Compound, Symmetry, experiment, Method, Result
C6H9BF3NO, P21/c, "volume 9.22 Å³/atom (98 K, diffraction)", HSE06+D3(BJ), cell volume per atom 9.2 Å³ per atom
Ba2OHI, P1, -, MACE-MPA-0 (machine-learned potential), total-energy difference E − E(ordered C2/m) 43.82 meV per atom